Simulation summary

When BaPbS2 (#166) is calculated with hybrid DFT (HSE06), the Nv*K* for holes (HSE06) is 1.6, the smallest principal hole effective mass (HSE06) is 0.54 m₀, the maximum effective mass of holes over all directions with the HSE06 hybrid functional is 0.62 m₀, the smallest HSE06 direct gap between the top two valence bands near the band edge is 0.75 eV, the assured hole Fermi surface complexity factor (HSE06) is 0.9 and the assured DOS mass md* for holes from HSE06 is 0.43 m₀. We ran r2SCAN+rVV10 on La5Ni3Ga2Si3IF (#160) and found that its volume per atom is 22.5 Å³/atom. We ran DFT (r2SCAN) on LaFeOsSi2 (I-4m2) (no spin) and found that its E_form is -0.57 eV per atom. We ran hybrid DFT (HSE06) on Si(SO4)2 (#14) and found that its calculated minimum vertical gap between the valence and conduction bands is 6.74 eV, its density is 3.09 g/cm3 and its ΔE vs. competing phases is 54 meV atom⁻¹. We ran r2SCAN+rVV10, against HSE06's band edges on hydrogen at an interstitial site (H_i) in CuHg2Te2I (#36) and found that its donor ionization energy ΔED from the conduction band edge is 0.29 eV, its energy of the defect's acceptor level (E_VBM = 0) is 0.71 eV, its ionisation energy of the defect's deepest level with respect to the closer band edge is 0.29 eV and its defect formation energy of interstitial hydrogen in the +1 charge state for EF at the top of the valence band is 1.17 eV. We ran r2SCANh on CuAl31As31I (#160) and found that its E_form is -0.62 eV per atom. When OsSi2P4 (P1) is calculated with an optimally tuned hybrid with spin-orbit coupling, the calculated energy gap is 1.28 eV. We ran DFT (r2SCAN) on Li4CaMg2Ge2N6 (#2) and found that its G-modulus is 70 GPa and its modulus of elasticity in tension is 161 GPa. We ran DFT (r2SCAN) on a (111)-oriented surface of Cu6Au3Si (#12) and found that its surface energy per unit area is 1.21 J/m^2. When Sc3AsSe3 (#221) is calculated with r2SCAN+rVV10, the G-modulus is 54 GPa and the modulus of elasticity in tension is 133 GPa. We ran DFT (r2SCAN) on Co2FeGa (Fm-3m) and found that its bulk modulus K is 203 GPa. When beta′-MoO3 is calculated with r2SCAN+U, the E_form is -1.90 eV per atom. Measurements on MoO3 (Pnma) find a formation enthalpy of -745.3 kJ/mol (298 K, Kubaschewski thermochemical tables).